Computed values

compound	symmetry	system	method	remark	result	experimental value
tetragonal GdLuTi4Ir4	P4/nmm, #129	2 + 2 superlattice	PBEsol	-	magnetic moment per atom 0.75 μ_B/atom	-
rock-salt KBr	-	-	r2SCAN	-	atomic volume 36.1 Å^3/atom	volume = 35.94 Å³/atom (diffraction)
Co2NiCuAl2In2	Pm	2 + 2 superlattice	HSE06	-	DOS within ~0.4 eV of E_F 0.240 states/eV per atom; near-E_F spin polarization -21.34 %; largest atomic spin magnetic moment 1.682 μ_B	-
orthorhombic Nb5Cr	Cmmm, #65	-	optPBE-vdW	doubtful: it includes the strain energy of another functional's geometry	heat of formation 0.05 eV/atom	-
tetragonal BaLi2O2	I4_1/amd, #141	-	HSE06	-	heat of formation -2.02 eV/atom	-
trigonal ordered Hf0.5Ti0.5S2	P-3m1, #164	2 + 2 superlattice	rev-vdW-DF2	-	heat of formation -1.40 eV/atom	-
orthorhombic ordered Cr5Sn0.5Ge0.5	Cmmm, #65	1 + 1 superlattice	TPSS	doubtful: it includes the strain energy of another functional's geometry	heat of formation 0.09 eV/atom	-
ZrTl6	Fm-3m	-	r2SCAN+rVV10+SOC	-	DOS within ~0.4 eV of E_F 0.528 states/eV per atom	-
Ag4Au2InSn	P3m1	1 + 1 superlattice	r2SCAN	-	heat of formation 0.05 eV/atom	-
monoclinic ordered Hf0.25Zr0.25Ti0.5Se0.5Te1.5	Pm, #6	2 + 2 superlattice	r2SCAN+D3(BJ)	-	atomic volume 27.7 Å^3/atom	-
ThSi2-type YSi2	I41/amd	-	r2SCAN+SOC	-	DOS within ~0.4 eV of E_F 0.412 states/eV per atom	-
RuBC	P21/m	2 + 2 superlattice	r2SCAN	-	mass per unit volume 7.702 g/cc; mean nearest-neighbor separation 1.746 angstrom; lattice constant a 4.093 angstrom; unit-cell edge length b 4.342 angstrom; unit cell dimension c 6.059 angstrom; β (conventional cell) 97.06 °	-
orthorhombic NbAgIrCu	Pmmm, #47	-	PBEsol	-	atomic volume 15.0 Å^3/atom	-
trigonal Hf3Zr3GeBi2	P3, #143	2 + 2 superlattice	PBEsol	-	atomic volume 21.9 Å^3/atom	-
ZnCrN2	P63mc	-	WC	-	DOS within ~0.4 eV of E_F 0.107 states/eV per atom	-
stannite Cu2CdGeS4	-	-	PBEsol	-	effective mass of electrons 0.08 m₀	-